Computed values

r²SCAN gives Ca₂ErO₆Ta (R3) an electronic dielectric constant of 3.95, a lowest optical phonon frequency ω_opt(Γ) of 154 cm-1 and a frequency of the highest optical mode at the Γ point (LO–TO splitting included) of 794 cm-1.

r²SCAN predicts that LaTaO₄ (lanthanum tantalate) (Pna2₁) has an electronic dielectric constant of 4.71, a lowest optical phonon frequency ω_opt(Γ) of 39 cm-1, a frequency of the highest optical mode at the Γ point (LO–TO splitting included) of 882 cm-1 and an average frequency ω_avg of the polar lattice vibrations of 112 cm-1. Experiment gives LaTaO4 (monoclinic P21/c) an electronic permittivity of 4.63 (ceramic, 300 K, infrared reflectivity fit).

r²SCAN predicts that La₆O₂₀P₄Pb (P1̄) has an electronic dielectric constant of 3.63, a lowest optical phonon frequency ω_opt(Γ) of 21 cm-1 and a frequency of the highest optical mode at the Γ point (LO–TO splitting included) of 1143 cm-1.

HSE06 predicts that SmAlO₃ (samarium aluminate) (Pnma) has an electronic dielectric constant of 3.92, a lowest optical phonon frequency ω_opt(Γ) of 90 cm-1 and a frequency of the highest optical mode at the Γ point (LO–TO splitting included) of 759 cm-1.

r²SCAN predicts that B₂LaO₆Sc (R3̄) has an electronic dielectric constant of 3.46, a lowest optical phonon frequency ω_opt(Γ) of 91 cm-1 and a frequency of the highest optical mode at the Γ point (LO–TO splitting included) of 1372 cm-1.

r²SCAN predicts that HfO₈Zr₃ (I4̄2m) has an electronic dielectric constant of 4.99, a lowest optical phonon frequency ω_opt(Γ) of 73 cm-1 and a frequency of the highest optical mode at the Γ point (LO–TO splitting included) of 740 cm-1.

r²SCAN gives Ca3MoO6 (R3) an electronic dielectric constant of 4.17, a lowest optical phonon frequency ω_opt(Γ) of 164 cm-1 and a frequency of the highest optical mode at the Γ point (LO–TO splitting included) of 779 cm-1.

r²SCAN predicts that GaO₃Sc (Pna2₁) has an electronic dielectric constant of 4.00, a lowest optical phonon frequency ω_opt(Γ) of 96 cm-1 and a frequency of the highest optical mode at the Γ point (LO–TO splitting included) of 787 cm-1.